{"compound": "ordered Mg0.5Cd0.5S0.75Se0.25", "space_group": "Cmmm", "system": "(010) biaxial strain, ε_∥ = +2%, ε_⊥ = 0", "method": "PBEsol+D3(BJ)", "remark": "without LO-TO splitting", "highest zone-center phonon frequency [cm-1]": 291}
{"compound": "TiNb3C2N2", "space_group": "R3m", "system": "+3% [11-20] uniaxial strain, lateral dimensions fixed", "method": "PET-OMat-S (machine-learned potential)", "energy relative to the unstrained cell [meV/atom]": 13.40, "uniaxial stress, positive in tension [GPa]": 12.55}
{"compound": "BiBr3", "space_group": "P6322", "system": "-1.5% biaxial strain in the (0001) plane", "lab value": "unstrained BiBr3 (C2/m): volume = 36.37 Å³/atom (diffraction)", "method": "r2SCAN+D3(BJ)", "volume [Å³/atom]": 33.1}
{"compound": "VSnS2Se2", "space_group": "P3m1", "system": "-1.6% (0001) biaxial strain", "method": "PBE+D3(BJ)", "density of states within about 0.2 eV of the Fermi level [states/eV per atom]": 0.325, "spin polarisation near the Fermi level [%]": 69.50, "largest spin moment on one atom [μB]": 1.135, "energy relative to the unstrained cell [meV/atom]": 4.821, "mean in-plane stress, positive in tension [GPa]": -2.355}
{"compound": "InTe", "system": "sheet", "method": "HSE06@PBE", "calculated smallest direct gap [eV]": 1.957}
{"compound": "GeSe", "system": "sheet", "method": "DFT (PBE)", "calculated smallest direct gap [eV]": 0.882}
{"compound": "Na2NbNO6", "space_group": "R32", "method": "DFT (PBEsol)", "formation energy [eV/atom]": -1.42}
{"compound": "Co3NiGe2", "space_group": "Pm", "method": "MACE-MPA-0 (machine-learned potential)", "bulk modulus [GPa]": 194}
{"compound": "HfTi3VN5", "space_group": "Cm", "method": "DFT (PBE)", "formation energy [eV/atom]": -1.59}
{"compound": "ZrSi2CGe2", "space_group": "Imm2", "method": "SCAN", "calculated smallest direct gap [eV]": 0.447}
{"compound": "CuGaI4", "space_group": "I-4", "lab value": "volume = 35.91 Å³/atom (diffraction)", "method": "DFT (PBE)", "volume [Å³/atom]": 41.9}
{"compound": "LiAg2Al", "space_group": "P4/mmm", "system": "+1.5% (001) biaxial strain", "method": "BLYP", "remark": "doubtful", "energy relative to the unstrained cell [meV/atom]": 1.703}
{"compound": "cubic double perovskite Ba2FeMoO6", "lab value": "a = 8.075 Å (298 K)", "method": "PBE+U", "lattice constant a [Å]": 8.131}
{"compound": "Cd3HgZn2S6", "space_group": "Cm", "method": "RPBE", "remark": "doubtful: it includes the strain energy of another functional's geometry", "formation energy [eV/atom]": -0.62}
{"compound": "W3SSe5", "system": "sheet", "method": "DFT (PBEsol)", "remark": "doubtful", "ionization energy [eV]": 5.13}
{"compound": "Fe5Pt2Ni3", "space_group": "P2/m", "system": "pressurized to 4 GPa", "method": "DFT (PBEsol)", "longest distance from Fe to its first shell of neighbours [Å]": 2.674, "change in volume [%]": -1.730}